DFT results

crystal; symmetry; case; theory; remark; volume [Å³ per atom]; experiment
orthorhombic intermetallic Mn4GaZn; Cmmm, orthorhombic; -; DFT (PBEsol); -; 11; -
TiSnTaS6; P3m1; -0.5% uniaxial strain along [11-20]; r2SCAN+D3(BJ); -; 20; -
tetragonal yttrium platinum germanide (YPt2Ge2); P4/nmm, tetragonal; pressurized to 3 GPa; r2SCAN meta-GGA; doubtful: it relaxed to a cell whose proportions differ from the given one's by over 8%; 18; -
rhombohedral titanium tin platinum sulfide (TiSnPtS6); R3, rhombohedral; biaxially strained by -1% in the (0001) plane; HSE06+D3; -; 21; -
Ti3Ta2AlC2; P3m1; -; PET-OMat-S (machine-learned potential); -; 15; -
RhGa2Al6; P-62m; -; HSE12s; -; 16; -
β-acetonitrile (C2H3N); -; uniaxial strain ∥ [010]: +1.5%; HSE06+D3; -; 10; unstrained C2H3N (Cmc21): volume = 10.74 Å³/atom (206 K, diffraction)
orthorhombic strontium neodymium palladium arsenide (SrNdPd2As2); Imm2, orthorhombic; -; MACE-MPA-0 (machine-learned potential); -; 23; -
NOClF4; I4cm; at 1 GPa; PET-MAD-S 1.6+D3(BJ) (machine-learned potential); -; 13; -
trigonal intermetallic Fe2Pt; P-3m1, trigonal; pressurized to 5 GPa; MEAM (force field); -; 12; -
trigonal Zr3TiC2Pb2; P3m1, trigonal; -; DFT (PBEsol); -; 17; -
tetragonal intermetallic Zr4FeCu3; P4/mmm, tetragonal; -; DFT (PBEsol); -; 16; -